* olivine cobalt(III) phosphate, at T = 600 K: r2SCAN+U median free path (heat carriers) 13 nm, median speed (heat carriers) 3.5 km/s, median lifetime (heat carriers) 3.9 ps
* silver(I) permanganate (AgMnO₄) [P2₁/c]: r2SCAN volume 13.5 Å³ per atom; vs experiment: volume 13.95 Å³/atom (diffraction)
* HfSnO4 [I-4m2], at 300 K: r2SCAN lattice thermal conductivity (a) 25 W/(m K), lattice thermal conductivity (b) 25 W/(m K), lattice thermal conductivity (c) 12 W/(m K)
* CaSnO3 [Cmcm]: r2SCAN highest polar longitudinal frequency 725 cm-1
* RuNbO4 [I41md]: r2SCAN (remark: without LO-TO splitting) highest zone-center phonon 798 cm⁻¹
* In2TeSe2 [I41md], at 600 K: r2SCAN+rVV10 frequency below which heat is carried (50%) 18 cm-1, frequency below which heat is carried (90%) 99 cm-1
* strontium manganese hafnium sulfide (Sr₂MnHfS₅) [Cmc2₁], at T = 300 K: r2SCAN frequency below which heat is carried (50%) 38 cm-1, frequency below which heat is carried (90%) 122 cm-1
* distrontium titanate (Sr₂TiO₄) [P2₁/c], n-type conduction: HSE06 + SOC Seebeck coefficient at 900 K (doping 1e+18 per cm³) -626 μV/K, Seebeck coefficient at 900 K (doping 1e+19 per cm³) -429 μV/K, Seebeck coefficient at 900 K (doping 1e+20 per cm³) -240 μV/K, Seebeck coefficient at 900 K (doping 1e+21 per cm³) -107 μV/K
* magnesium iron vanadium oxide (Mg₁₄FeVO₁₆) [Pmmm]: r2SCAN+U and HSE06 electronic permittivity 3.23, ionic permittivity 6.86, refractive index 1.80, birefringence 0.033, reflectance below the gap 0.081, electronic polarisability 30.7 Å³ per formula unit
* MgIn2Te2Se2 [C2]: r2SCAN and r2SCAN+rVV10 (remark: signs depend on the cell's orientation) Pockels coefficient (r63) 0.47 pm/V, Pockels coefficient (r22) 0.10 pm/V
* AlSiAsS [P3m1]: r2SCAN and r2SCAN+rVV10 (remark: signs depend on the cell's orientation) electrons' part of the Pockels coefficient (r33) 2.40 pm/V, electrons' part of the Pockels coefficient (r51) -0.82 pm/V, electrons' part of the Pockels coefficient (r22) -0.88 pm/V, electrons' part of the Pockels coefficient (r13) -0.53 pm/V
* Sr₂O₂F₂ [C2/m], p-type carriers: HSE06 + SOC Seebeck coefficient at 300 K (doping 1e+18 per cm³) 655 μV/K, Seebeck coefficient at 300 K (doping 1e+19 per cm³) 457 μV/K, Seebeck coefficient at 300 K (doping 1e+20 per cm³) 259 μV/K, Seebeck coefficient at 300 K (doping 1e+21 per cm³) 72 μV/K
* AZTS (Ag₂ZnSnS₄) [I4̄]: HSE06 electronic permittivity 5.96, refractive index 2.44, birefringence 0.026, reflectance below the gap 0.176, electronic polarisability 27.4 Å³ per formula unit
* mercury zinc telluride (HgZnTe₂) [Cm], p-type carriers: HSE06 + SOC Seebeck coefficient at 900 K (doping 1e+18 per cm³) 505 μV/K, Seebeck coefficient at 900 K (doping 1e+19 per cm³) 392 μV/K, Seebeck coefficient at 900 K (doping 1e+20 per cm³) 212 μV/K, Seebeck coefficient at 900 K (doping 1e+21 per cm³) 75 μV/K
* In₂CdGeAs₄ [I4̄2m], n-type conduction: r2SCAN + SOC (remark: The undoped crystal's own electrons and holes change the coefficient by 10 μV/K or more up to 10¹⁸ per cm³ at 600 K and up to 10¹⁸ at 900 K, and the second set's often at heavier doping and lower temperature too. Those values hang on the gap, and on giving electrons and holes the same relaxation time. r2SCAN usually makes a gap too narrow. HSE06 gives these bands a gap of 0.44 eV) Seebeck coefficient at 900 K (doping 1e+18 per cm³) -91 μV/K, Seebeck coefficient at 900 K (doping 1e+19 per cm³) -94 μV/K
* NbTaMgBa₃O₉ [P3m1]: r2SCAN isochoric specific heat at 298 K 0.354 J/(g K)